DFT results

- ilmenite-type TiNiO<sub>3</sub>: DFT (r2SCAN) theoretical band-gap energy 2.2 eV
- Pb2SO, sheet: SCAN theoretical band-gap energy 1.5 eV
- monoclinic InSb<sub>3</sub>Se<sub>2</sub>Te<sub>4</sub> in Cm, no. 8: HSE06@PBE theoretical band-gap energy 0.4 eV
- rhombohedral ordered In<sub>0.6</sub>Ga<sub>0.4</sub>P<sub>0.6</sub>As<sub>0.4</sub> in R3m, no. 160, (11-20) surface plane, t<sub>film</sub> = 6.1 Å: DFT (PBEsol) theoretical band-gap energy 0.4 eV
- Ge<sub>4</sub>H, nanosheet, F substituted for the outermost H atoms: PBE+D3(BJ) theoretical band-gap energy 0.0 eV
- γ-GaSe in R3m, no. 160: DFT (LDA) theoretical band-gap energy 0.6 eV; vs lab value: band gap = 2.0 eV
- hcp Tl: DFT (r2SCAN) theoretical band-gap energy 0.0 eV; vs lab value: band gap = 0 eV (a metal, no gap)
- rhombohedral ordered In<sub>0.5</sub>Ga<sub>0.5</sub>As<sub>0.5</sub>Sb<sub>0.5</sub> in R3m, no. 160, (11-20) surface plane, t<sub>film</sub> = 4.3 Å: DFT (PBEsol) theoretical band-gap energy 1.3 eV
- α-PbF<sub>2</sub>, (010) surface plane, t<sub>film</sub> = 3.9 Å: PBE0@PBE theoretical band-gap energy 6.7 eV; vs lab value: bulk PbF2 (cubic, Fm-3m): band gap = 5.0 eV
- tetragonal PbAu<sub>2</sub>Ca<sub>2</sub> in P4/mbm, no. 127, (100) surface plane, t<sub>film</sub> = 4.0 Å: PBEsol+D3(BJ) theoretical band-gap energy 0.0 eV
- hexagonal ordered In<sub>0.5</sub>Ga<sub>0.5</sub>Te in P-6m2, no. 187: hybrid DFT (HSE06) theoretical band-gap energy 0.8 eV
- tetragonal AlLaGe in I4<sub>1</sub>md, no. 109: DFT (PBE) theoretical band-gap energy 0.0 eV; vs lab value: band gap = 0 eV (a metal, no gap)